Crystal & Symmetry & System & Theory & Result & measured \\
\hline
SnSi3O8 & C2/m & - & r²SCAN & computed band gap 4.14 eV & - \\
InGaN2 & Cm & (010) surface, 10.1 Å film & HSE06@PBE & computed band gap 1.81 eV & In0.5Ga0.5N (alloy, wurtzite, P63mc): band gap 1.75 eV (film, 295 K, optical absorption) \\
gamma-gallium selenide & - & two-dimensional crystal, 2L & GGA-PBE & electron affinity 4.02 eV & GaSe (phase not stated): electron affinity 3.35 eV \\
ordered Si$_{0.5}$Ge$_{0.5}$(100) slab & Pmma & 4.0-Å-thick slab passivated with hydrogen & revPBE & electron affinity 2.80 eV & - \\